Computed values

Task: estimate the r²SCAN result for La2RhAl4Si2 [I4/mmm].
Answer: E_f -0.8 eV per atom

Task: estimate the r²SCAN result for neodymium oxysulfide [P-3m1].
Answer: E_f -3.4 eV per atom
In the lab, it shows a formation enthalpy of -1734 kJ/mol (powder, average of compiled experimental values).